DFT results

When CrPt12Pd3 [P4/mmm] is calculated with GGA-PBEsol, the bulk modulus is 267 GPa.
We ran r2SCAN+D3(BJ) on the (001) surface of CuZn2P2O8 [P-1] (6.1 Å film) and found that its electron affinity is 6.09 eV.
We ran HSE on monoclinic Cu2HgGeSTe3 (010) [Cm] (4.2 Å thick) and found that its ionization potential is 5.81 eV.
We ran r2SCAN+D3(BJ)-ATM on Br substituting for Cl in CaYO2Cl [C2/m] (1 in 6) (remark: doubtful: it includes the strain energy of another functional's geometry) and found that its substitution energy is 0.37 eV.
We ran r2SCAN+D3(BJ)-ATM on Ga replacing Zn (site 1 of 2) in tetragonal HfAu5Zn4 [P4/mmm] (1 out of 16) and found that its substitution energy is 0.28 eV.
We ran r²SCAN on In replacing Sc (site 1 of 2) in monoclinic Sc6SnSe5 [C2/m] (1 out of 24) and found that its substitution energy is 2.64 eV.
We ran mBEEF on rhombohedral KN3 (10-10) [R-3m] (10.7 Å thick) and found that its computed smallest direct gap is 2.302 eV.
We ran PET-OMat-S+D3(BJ) (machine-learned potential) on S substituting for Te (site 5 of 7) in Cd4Hg3Te7 [C2] (1 in 14) and found that its substitution energy is -0.51 eV.
When tetragonal Ta2MoMn (110) [P4/mmm] (4.4 Å thick) is calculated with GGA-PBEsol, the surface energy is 2.95 J/m².
Experimentally, Bi2Fe4O9 (Pbam) has an ordered moment of 3.52 μB (single crystal, for Fe, 15 K, single-crystal neutron diffraction). We ran r²SCAN on Bi2Fe4O9 [Pbam] (remark: not the ground state) and found that its largest spin moment on one atom is 4.079 μB.
When Zn replacing Co (next to 9 Co and 3 Rh) in trigonal RhCo2Ag [P3m1] (1 out of 18) is calculated with MACE-MPA-0 (machine-learned potential), the substitution energy is -0.31 eV.
We ran SevenNet-l3i5 (machine-learned potential) on the (100) surface of Hf2Zn2Ga [P4/mbm] (12.8 Å film) and found that its surface energy is 1.28 J/m².
When Cd replacing Ga (site 5 of 6) in monoclinic InGa6As6Sb [Cm] (1 out of 18) is calculated with GGA-PBEsol, the substitution energy is 0.82 eV.
When tetragonal Nb4O5 (001) [P4_2/nmc] (9.6 Å thick) is calculated with PET-OMat-S (machine-learned potential), the surface energy is 1.66 J/m².
When CaCu2As2 [P4/nmm] is calculated with SevenNet-0 (machine-learned potential), the volume is 18.0 Å³ per atom.
When Cd replacing In (site 1 of 2) in orthorhombic InAlN2 [Pmm2] (1 out of 12) is calculated with r²SCAN, the lattice constant a is 3.270 Å, the lattice constant b is 10.19 Å, the lattice constant c is 4.605 Å, the mean distance from the doped site to its 4 nearest neighbours is 2.210 Å and the change in volume per atom is 0.022 %.